Computed values

DFT-PBEsol gives cubic HfAuCoZn (space group No. 216) (remark: not the ground state) a maximum site-projected spin moment of 0.860 μ_B.

hybrid DFT (HSE06) predicts that rhombohedral LaFeO3 (space group R-3c) (at 5 GPa) has a maximum site-projected spin moment of 4.168 μ_B. As measured, LaFeO3 (orthorhombic perovskite, Pnma) at ambient pressure has an ordered moment of 4.6 μB (for Fe).